DFT-PBEsol run on CsSnBr₂I (Amm2), +2% [001] uniaxial strain finished: volume = 41.2 Å3/atom
AM05 run on A15 V₃Pb finished: volume = 15.2 Å3/atom [experimental value: volume 15.04 Å³/atom (diffraction)]
DFT-PBEsol run on Sc₃AlO₆ (R32) finished: calculated smallest valence-to-conduction band gap at the same k-point = 4.252 eV
SevenNet-0 (machine-learned potential) run on Sr₂CaRu₃O₉ (Cmmm) (remark: without LO-TO splitting) finished: top zone-centre optical mode = 621 cm-1
DFT-PBEsol run on thallium phosphide, freestanding sheet finished: calculated band gap = 0.00 eV
DFT-PBEsol run on Hf₂Ag (I4/mmm) finished: average DOS within approximately ±0.2 eV of the Fermi level = 0.416 states/eV per atom, ⟨v_F⟩ = 4.682 10⁵ m/s
DFT-PBEsol run on Mo₃Ru₆Ni (P3m1), +1.5% [11̄00] uniaxial strain, lateral dimensions fixed finished: average DOS within approximately ±0.2 eV of the Fermi level = 1.071 states/eV per atom, E_strain = 4.186 meV per atom, σ (uniaxial, tension positive) = 6.458 GPa
rev-vdW-DF2 run on SnWS2Se2 (P3m1) (remark: doubtful: it includes the strain energy of another functional's geometry) finished: formation energy per atom = -0.35 eV per atom